| Compound | Space group | Case | Theory | Result | measured |
|---|---|---|---|---|---|
| GaTe | - | freestanding sheet | PET-OMAD-S (machine-learned potential) | mean in-plane Young's modulus of the sheet 54.45 N/m | - |
| AlGa₂N₃ | P3̄m1, no. 164 | - | DFT (PBE) | theoretical band gap 1.4 eV | AlGa2N3 (alloy, P63mc): band gap 4.09 eV (film, photoluminescence peak) |